DFT results

Sb2SeS2, sheet by DFT-r2SCAN => valence band maximum below the vacuum level 5.43 eV
Rh2USi2 (I4/mmm, #139), +2.4% biaxial strain in the (110) plane by optB86b-vdW => density of states within about 0.4 eV of the Fermi energy 1.445 states/eV per atom, max. atomic spin moment ms 1.842 Bohr magnetons; vs experiment: unstrained Rh2USi2 (ThCr2Si2 type, I4/mmm): ordered moment 2 μB (for U)
C2H6Cd (P2_1/c, #14), at 6 GPa by r2SCAN+D3(BJ) (remark: without LO-TO splitting) => maximum zone-center phonon frequency (no LO-TO splitting) 3215 cm-1
PdNb2Te6 (C2/m), -4.5% uniaxial strain along [010] by r2SCAN+rVV10 => mean atomic volume 26.6 Å^3/atom
LiSb3O4Br2 (Amm2), +1% biaxial strain in the (100) plane by DFT-r2SCAN => mean atomic volume 17.9 Å^3/atom
Sc3AsSeS (Imm2, #44), -1.5% biaxial strain in the (001) plane by DFT-HSE06 => calculated band gap Eg 0.00 eV
Zn3HgMgS5 (Imm2, #44) by PET-MAD-S 1.6 (machine-learned potential) => GH 25.36 GPa, Young's modulus (Voigt–Reuss–Hill average) 67.58 GPa, Poisson's ratio from the Hill-averaged bulk and shear moduli 0.333, polycrystalline longitudinal sound velocity 4.733 km s⁻¹, speed of sound (shear waves, polycrystal) 2.370 km s⁻¹, Debye temperature (elastic) 285.1 K
BAl3P2As2 (Cmm2, #35) by PET-MAD-S 1.6 (machine-learned potential) => formation energy per atom -0.41 eV atom⁻¹
Al2NiMn (P4/mmm, #123) by DFT-HSE06 => calculated band gap Eg 0.00 eV
Rb2PbCd2Se4 (C2/m), at 2 GPa by DFT-PBEsol => mean atomic volume 28.5 Å^3/atom
scheelite-type MoBaO4, +3% biaxial strain in the (001) plane by DFT-HSE06 => calculated band gap Eg 5.66 eV; vs experiment: MoBaO4 (I41/a): optical gap 4.43 eV (at an unstated temperature, by optical absorption, on a single crystal)
VZrHf2O8 (Pmm2, #25) by DFT-PBEsol => formation energy per atom -3.14 eV atom⁻¹
NiAu5In4 (C2/m) by DFT-PBEsol => bulk modulus K 104 GPa
C6H5BrN2 (P-1, #2), at 4 GPa by r2SCAN+D4 => calculated band gap Eg 1.91 eV
In2AlCu3Ir6 (C2/m, #12) by DFT-r2SCAN => bulk modulus K 218 GPa
anti-Ruddlesden–Popper Ca4As2O (I4/mmm, #139) by DFT-r2SCAN => mean atomic volume 22.7 Å^3/atom
Al4ZnSb4S (R3m, #160) by SevenNet-0 (machine-learned potential) => mean atomic volume 28.4 Å^3/atom
Ir8Te5S7 (P1, #1), +1.2% biaxial strain in the (001) plane by DFT-HSE06 => calculated direct gap Eg,dir 0.571 eV, median optical transition energy 3.058 eV
SnAuPd2 (P4/mmm, #123) by DFT-HSE06 (remark: doubtful: it relaxed to a cell whose proportions differ from the given one's by over 8%) => bulk modulus K 148 GPa
Cu2Pt9Fe (P4/mmm, #123) by EAM (force field) => minimum optical phonon frequency ω_min at the Γ point (imaginary modes negative) 61.30 cm-1
Li3PrBi2 (P-3m1) by DFT-PBEsol => formation energy per atom -0.70 eV atom⁻¹
TiMg8Si3Se16 (Pm, #6) by WC => calculated direct gap Eg,dir 1.798 eV
GaInAg2Se4 (P-3m1, #164) by DFT-HSE06 => calculated band gap Eg 0.80 eV; vs experiment: AgGa0.5In0.5Se2 (alloy, I-42d): band gap 1.4 eV (optical transmission edge)
Zr4MoHfN6 (Pm, #6), +2.4% uniaxial strain along [001], other dimensions held by HLE17 => density of states within about 0.4 eV of the Fermi energy 0.362 states/eV per atom